Simulation summary

orthorhombic SnSe (No. 62), 2D sheet, 2-layer stack by r²SCAN+rVV10 -> ionization potential (IP) 4.6 eV [experiment: SnSe (orthorhombic (GeS-type, Pnma)): ionisation energy 4.92 eV ((100) face, XPS secondary cut-off)]
rock-salt MgSe(001) surface, 13.6 Å thick by PBEsol -> ionization potential (IP) 5.3 eV
InAlO3(10-10) surface (No. 194), 5.6 Å thick by LDA -> CBM depth below vacuum 4.9 eV
ScNbGa2(110) surface (No. 123), 10.2 Å thick by rSCAN (remark: doubtful: it includes the strain energy of another functional's geometry) -> E_surf 1.2 J m⁻²